Simulation summary

compound & space group & system & theory & result & measured \\
\hline
La$_2$MnO$_6$ & C2/c & for T = 300 K & r2SCAN+U & lattice thermal conductivity 3.0 W/(m K); isotopically pure lattice thermal conductivity 3.0 W/(m K); lattice thermal conductivity in 100 nm grains 2.4 W/(m K); lattice thermal diffusivity 1.3 mm²/s; isochoric heat capacity 2.30 MJ/(m³ K); heat capacity weighted anharmonic linewidth percent of frequency 3.0 & - \\
MgNi$_2$F$_6$ & P$\bar{3}$1m & for T = 600 K & r2SCAN+U & lattice thermal conductivity 5.2 W/(m K); isotopically pure lattice thermal conductivity 5.2 W/(m K); lattice thermal conductivity in 100 nm grains 4.4 W/(m K); lattice thermal diffusivity 1.4 mm²/s; isochoric heat capacity 3.63 MJ/(m³ K); heat capacity weighted anharmonic linewidth percent of frequency 3.1 & - \\
TlHoSe$_2$ & R$\bar{3}$m & for T = 300 K & r2SCAN+rVV10 & lattice thermal conductivity 1.6 W/(m K); isotopically pure lattice thermal conductivity 1.6 W/(m K); lattice thermal conductivity in 100 nm grains 1.2 W/(m K); lattice thermal diffusivity 1.1 mm²/s; isochoric heat capacity 1.44 MJ/(m³ K); heat capacity weighted anharmonic linewidth percent of frequency 2.5 & - \\
AgIn$_3$Sb$_2$Te$_2$ & P$\bar{4}$m2 & for T = 300 K & r2SCAN+rVV10 & lattice thermal conductivity 2.6 W/(m K); isotopically pure lattice thermal conductivity 2.6 W/(m K); lattice thermal conductivity in 100 nm grains 1.6 W/(m K); lattice thermal diffusivity 2.2 mm²/s; isochoric heat capacity 1.18 MJ/(m³ K); heat capacity weighted anharmonic linewidth percent of frequency 2.7 & - \\
Mg$_2$FeH$_6$ & Fm$\bar{3}$m & for T = 300 K & DFT-r2SCAN & lattice thermal conductivity 7.5 W/(m K); isotopically pure lattice thermal conductivity 7.6 W/(m K); lattice thermal conductivity in 100 nm grains 6.2 W/(m K); lattice thermal diffusivity 2.8 mm²/s; isochoric heat capacity 2.71 MJ/(m³ K); heat capacity weighted anharmonic linewidth percent of frequency 6.8 & - \\
Lu$_2$Si$_2$O$_7$ & P2$_1$/c & for T = 300 K & DFT-r2SCAN & lattice thermal conductivity (a) 7.0 W/(m K); lattice thermal conductivity (b) 6.2 W/(m K); lattice thermal conductivity (c) 7.1 W/(m K) & Lu2Si2O7 (C2/m): thermal conductivity = 8.7 W/(m K) (polycrystal, 295 K, steady-state thermoreflectance) \\
Ag$_2$BiAlS$_4$ & Pmn2$_1$ & for T = 300 K & DFT-r2SCAN & lattice thermal conductivity (a) 0.97 W/(m K); lattice thermal conductivity (b) 0.47 W/(m K); lattice thermal conductivity (c) 0.59 W/(m K) & - \\
ScGeTaO6 & P42nm & at 600 K & DFT-r2SCAN & lattice thermal conductivity (a) 5.4 W/(m K); lattice thermal conductivity (b) 5.4 W/(m K); lattice thermal conductivity (c) 4.6 W/(m K) & - \\